First-principles data

Crystal  Symmetry  Case  Theory  Remark  Result  experiment
Ti3SSe5  P3m1, no. 156  -  HSE06+D3(BJ)  -  C33 64.15 GPa; C44 25.74 GPa; VRH Poisson's ratio 0.186  -
ordered Hf0.5Zr0.5O2  I-4m2, no. 119  -  r²SCAN  -  calculated smallest valence-to-conduction band gap at the same k-point 4.850 eV  -
GeSi6C  P3m1  on the lattice of SnSi6C  HSE06  -  softest optical mode frequency at q = 0 (negative if unstable) 79.25 cm⁻¹  -
Y2Ag2Te  P-6m2, no. 187  -  PBEsol  -  density of states N(E) averaged over approximately EF ± 0.2 eV 0.976 states/eV per atom; arithmetic mean of the Voigt and Reuss shear moduli 11.80 GPa; VRH Young's modulus 33.50 GPa; C11 95.06 GPa; C12 74.25 GPa; C13 55.50 GPa  -
CdZn3Ge2O8  R-3m, no. 166  -  PET-OMAD-S (machine-learned potential)  -  arithmetic mean of the Voigt and Reuss shear moduli 54.84 GPa; VRH Young's modulus 148.6 GPa; C11 254.9 GPa; C12 132.6 GPa; C13 129.5 GPa; C33 243.2 GPa  -
Sr2TeCl2  P-3m1, no. 164  -  TASK  doubtful  hole effective mass (harmonic mean over directions) 0.996 m0  -
Na3In3SeS5  P31m, no. 157  under 2 GPa  HSE06  -  softest optical mode frequency at q = 0 (negative if unstable) 84.88 cm⁻¹  -
FeAs2O  Pmc21  -2.4% uniaxial strain along [100]  rVV10  -  cell volume per atom 19 Å³ per atom  -
NiSnF6  R-3, no. 148  -2% axial strain in the [0001] direction  PBEsol  without LO-TO splitting  maximum zone-center phonon frequency (no LO-TO splitting) 579 cm⁻¹  -
CrMoSi3C5  R3m, no. 160  -  HSE12s  -  net magnetic moment μ 0.2 μB/atom  -
CrMo3Ru2  R-3m, no. 166  (11-20) in-plane biaxial strain of +1.2%  r²SCAN  -  lattice constant c 12.08 Å; calculated density 10.12 g/cm³; mean nearest-neighbor separation 2.619 Å; shortest Cr–neighbor distance in the first coordination shell 2.481 Å; longest Cr–X distance (X = first-shell neighbor) 2.495 Å; strain perpendicular to the (11-20) plane -0.961 %  -
LiSrSb  P-6m2  -  r²SCAN  -  cell volume per atom 29 Å³ per atom  LiSrSb (Pnma): volume = 27.29 Å³/atom (diffraction)
ZrNb5  Cmmm, no. 65  -  SevenNet-0 (machine-learned potential)  -  softest optical mode frequency at q = 0 (negative if unstable) 77.26 cm⁻¹  -
In2GaAsSb2  P3m1, no. 156  -  r²SCAN  -  softest optical mode frequency at q = 0 (negative if unstable) 25.57 cm⁻¹  -
lutetium(III) phosphate  P4/nbm, no. 125  -  LDA  doubtful: it includes the strain energy of another functional's geometry  ΔEf -3.2 eV per atom  LuPO4 (I41/amd): formation enthalpy = -1956 kJ/mol (powder, 298.15 K, oxide-melt solution calorimetry)
MgCdSSe  P3m1, no. 156  (0001) in-plane biaxial strain of +1%  PET-MAD-S 1.6+D3(BJ) (machine-learned potential)  -  cell volume per atom 26 Å³ per atom  -
Mg2CdZnO4  Cm  +1% biaxial strain in the (001) plane, other dimensions held  PBEsol+U  -  calculated bandgap 1.5 eV  -
CrTiAs2  P-3m1  -  r2SCAN+rVV10  -  ΔEf -0.7 eV per atom  -
GeSi8C  R3m, no. 160  under 4 GPa  rVV10  -  density of states N(E) averaged over approximately EF ± 0.2 eV 0.062 states/eV per atom  -
Sn4HfS4Se6  P3m1, no. 156  -  rVV10  -  bulk modulus B0 35 GPa  -
Zr3MoRh2  P4/mmm, no. 123  -  PBEsol  -  bulk modulus B0 175 GPa  -
TaAu2  P6/mmm, no. 191  -  PET-OMAD-S (machine-learned potential)  -  cell volume per atom 17 Å³ per atom  -
KRhSe2  P-3m1, no. 164  -  r²SCAN  -  calculated bandgap 1.1 eV  -
VIrPb  F-43m, no. 216  -  PBEsol  doubtful  one-third of the trace of the high-frequency dielectric tensor 36.65; isotropic average of the lattice thermal conductivity tensor at room temperature 3.377 W m-1 K-1; mean κ_lat of the monoisotopic crystal at room temperature 3.380 W m-1 K-1; long-wavelength index of refraction (isotropic average) 6.054  -